Benchmark for MgCo (Fd-3m)

Lattice constant a. Calculations give 11.35 Å with DFT (r2SCAN) and 11.2 Å with DFT (PBEsol). In the lab it is 11.434 Å (diffraction).

Volume. Calculations give 15.24 Å³/atom with DFT (r2SCAN). Experiment gives 15.57 Å³/atom (diffraction).